First-principles data

CoMoSi in No. 189 | MACE-MPA-0 (machine-learned potential) (remark: without LO-TO splitting) | top zone-centre optical mode: 396 cm^-1
Co3VTe4 in No. 215 | HSE06 hybrid DFT (remark: without LO-TO splitting) | top zone-centre optical mode: 297 cm^-1
Zr3Ir2In3 in P-62m | SevenNet-l3i5 (machine-learned potential) (remark: without LO-TO splitting) | top zone-centre optical mode: 167 cm^-1
BaSrHgSb2 in Cmc21 | GGA-PBEsol (remark: without LO-TO splitting) | top zone-centre optical mode: 151 cm^-1
AsCl2Br in No. 1, at p = 6 GPa | HSE06+D3 (remark: without LO-TO splitting) | top zone-centre optical mode: 369 cm^-1
Ga2IrSc in No. 63, at p = 1.5 GPa | r2SCAN meta-GGA (remark: without LO-TO splitting) | top zone-centre optical mode: 237 cm^-1
cristobalite-type GeO2 in No. 92, +3% equibiaxial strain in (110), other strain components zero | r2SCAN meta-GGA (remark: without LO-TO splitting) | top zone-centre optical mode: 957 cm^-1 [expt.: unstrained GeO2 (rutile, P42/mnm): highest zone-centre phonon 870 cm⁻¹ (single crystal, nonpolarized backscattering Raman)]
TiV2SiC4 in No. 156, [0001] axis strained uniaxially by +1.5% | HSE06 hybrid DFT (remark: without LO-TO splitting) | top zone-centre optical mode: 754 cm^-1
MgO in No. 160 | rigid-ion Morse (force field) (remark: without LO-TO splitting) | top zone-centre optical mode: 689 cm^-1 [expt.: MgO (rocksalt, Fm-3m): highest zone-centre phonon 396.5 cm⁻¹ (single crystal, 295 K, infrared reflectance)]
Sn2Ba4SeS7 in No. 1 | PET-OMat-S (machine-learned potential) (remark: without LO-TO splitting) | top zone-centre optical mode: 346 cm^-1
Y3MgC in No. 221 | MACE-MPA-0 (machine-learned potential) (remark: without LO-TO splitting) | top zone-centre optical mode: 218 cm^-1
Ni6Zr2HfSc3 in No. 12 | r2SCAN meta-GGA (remark: without LO-TO splitting) | top zone-centre optical mode: 242 cm^-1
AgBGeO4 in No. 82 | GGA-PBEsol (remark: without LO-TO splitting) | top zone-centre optical mode: 921 cm^-1
antiperovskite Ca3SnO in Pm-3m, -1.5% uniaxial strain along [111] | GAM (remark: without LO-TO splitting) | top zone-centre optical mode: 274 cm^-1
SnBaS2 in No. 6 | PET-OMAD-S (machine-learned potential) (remark: without LO-TO splitting) | top zone-centre optical mode: 288 cm^-1
CdHg4Se2Te3 in No. 44, under biaxial strain of -1% in the (010) plane | r2SCAN meta-GGA (remark: without LO-TO splitting) | top zone-centre optical mode: 173 cm^-1
Ni7Ge in No. 225 | HSE12 (remark: doubtful; without LO-TO splitting) | top zone-centre optical mode: 287 cm^-1
Zn2TiSb in No. 123 | HISS (remark: without LO-TO splitting) | top zone-centre optical mode: 233 cm^-1
Mn2As in No. 129, +3% [100] uniaxial strain, lateral dimensions fixed | GGA-PBEsol (remark: without LO-TO splitting) | top zone-centre optical mode: 318 cm^-1
B3PAsSb in No. 156 | PET-MAD-S 1.6 (machine-learned potential) (remark: without LO-TO splitting) | top zone-centre optical mode: 742 cm^-1
SnSi7 in No. 121, at p = 1 GPa | GGA-PBEsol (remark: without LO-TO splitting) | top zone-centre optical mode: 506 cm^-1
Nb3Mo3RuRh in Pmm2 | GGA-PBEsol (remark: without LO-TO splitting) | top zone-centre optical mode: 314 cm^-1
AuAg2Ti in No. 139 | GGA-PBEsol (remark: without LO-TO splitting) | top zone-centre optical mode: 221 cm^-1
AuTi2C in No. 160 | PET-OMAD-S (machine-learned potential) (remark: without LO-TO splitting) | top zone-centre optical mode: 657 cm^-1